First-principles data

Compound  Symmetry  System  Method  Remark  Average volume per atom [Å^3/atom]  expt.
trigonal niobium molybdenum nitride NbMoN2  P3m1  -  PET-OMat-S (machine-learned potential)  -  10.6  -
orthorhombic Li2HOCl  Pnma  (001) biaxial strain, ε = +1.2%  PET-OMAD-S (machine-learned potential)  -  14.7  -
hexagonal Ge2Bi2Te5  P-3m1  -1.5% biaxial strain in the (0001) plane  r2SCAN+rVV10  -  30.7  -
orthorhombic BiIn2Al2As2Sb  Pmm2  [010] axis strained uniaxially by -1%  r2SCAN  -  29.3  -
ScAlN2  P-3m1  +1.5% biaxial strain in the (0001) plane  PET-OMAD-S (machine-learned potential)  -  10.0  -
HfZrS4  C2/m  -  PBE+D3(BJ)  -  21.6  -
Zr5C2N3  R-3m  +2.4% biaxial strain in the (0001) plane  SevenNet-l3i5 (machine-learned potential)  -  13.0  -
rhombohedral Al3In2P4As  R3m  -  GFN1-xTB (tight binding)  -  23.4  -
beta-quartz GeO2  P6_222  -  PBE  -  16.9  GeO2 (P42/mnm): volume 9.23 Å³/atom (diffraction)
RuNi2Ge  Fm-3m  -  PBEsol  -  12.0  -
MnBr2  P-3m1  -  rev-vdW-DF2  not the ground state  26.4  -
tetragonal zirconium sulfide ZrS  P4/nmm  -  PBE  -  18.0  volume 19.88 Å³/atom (diffraction)
hexagonal Fe3Li2TeO8  P6_3mc  at a pressure of 4.5 GPa  SevenNet-0 (machine-learned potential)  -  10.6  -
orthorhombic Ga3InPAs3  Pmm2  [010] axis strained uniaxially by +1.5%  PET-OMAD-S (machine-learned potential)  -  23.5  -
Rb2KCrF6  Fm-3m  -  LDA  -  15.9  volume 17.14 Å³/atom (diffraction)
GeSi2O6  C2  -2% biaxial strain in the (001) plane  rigid-ion Morse (force field)  -  13.2  -
tetragonal Cu-Co-Ni compound CuCo2Ni  P4/mmm  -  optB88-vdW  -  11.2  -
fcc Al  -  -  r2SCAN  -  15.9  volume 16.60 Å³/atom (diffraction)
InGaAlP3  Cm  -  PBE  -  22.5  -
trigonal mercury zinc sulfide HgZn3S4  P3m1  (0001) biaxial strain, ε = -1.5%  PET-OMat-S (machine-learned potential)  -  21.3  -
hexagonal Hf-Zr compound HfZr  P-6m2  (0001) biaxial strain, ε = -1%  LDA  -  21.0  -
InB7N4P4  Pmm2  -  GFN1-xTB (tight binding)  -  12.5  -
monoclinic GeSnO4  P2_1/c  (001) biaxial strain, ε = +1.6%  rigid-ion Morse (force field)  -  10.8  -
orthorhombic hafnium zirconium oxide HfZrO4  Pmmn  -  MACE-MPA-0 (machine-learned potential)  -  11.5  -